Computed values

Crystal	Space group	Case	experiment	Method	Remark	Average volume per atom [Å^3/atom]
Ti3In	I4/mmm	-	-	DFT (PBEsol)	-	17.5
Mn	R-3m	at 10 GPa	Mn (I-43m) at ambient pressure: volume = 12.20 Å³/atom (diffraction)	CHGNet 0.3.0 (machine-learned potential)	-	10.2
rhombohedral BiFeO3	#161	under uniaxial strain of -0.5% in the [0001] direction	unstrained BiFeO3 (R3c): volume = 12.48 Å³/atom (diffraction)	MACE-MPA-0 (machine-learned potential)	-	13.1
PdFeOTe	#129	under uniaxial strain of -1% in the [110] direction	-	r2SCAN meta-GGA	doubtful: it relaxed to a cell whose proportions differ from the given one's by over 8%	17.0
TiRuAl2	#216	-	-	SCAN+rVV10	-	14.2
Sc3Co2Ni	#123	-	-	SevenNet-l3i5 (machine-learned potential)	-	15.5
AuCu2Zn	Pmmm	-	-	r2SCAN meta-GGA	-	13.5
MgTa2S6	#12	-	-	DFT (PBEsol)	-	25.0
Ba2SrLa4O9	#146	-	-	PBEsol+D3	-	18.7
Ga2AlPSb2	#156	under uniaxial strain of -0.75% in the [1-100] direction	-	PET-OMat-S (machine-learned potential)	-	26.9
Ti4TaV3Mn2	Amm2	-	-	HSE06 hybrid DFT	-	14.5
Cs3RbI4	#65	-	-	PET-OMat-S (machine-learned potential)	-	58.7
CrSi2	Fddd	+2% biaxial strain in the (001) plane	unstrained CrSi2 (P6422): volume = 12.02 Å³/atom (diffraction)	GAM	-	11.3
ZrAgGa	#38	-	-	r2SCAN meta-GGA	-	18.3
YHfIr2	P4/mmm	-	-	MACE-MPA-0 (machine-learned potential)	-	19.0
CaMgZn2Ga	#119	-	-	HSE03	-	21.0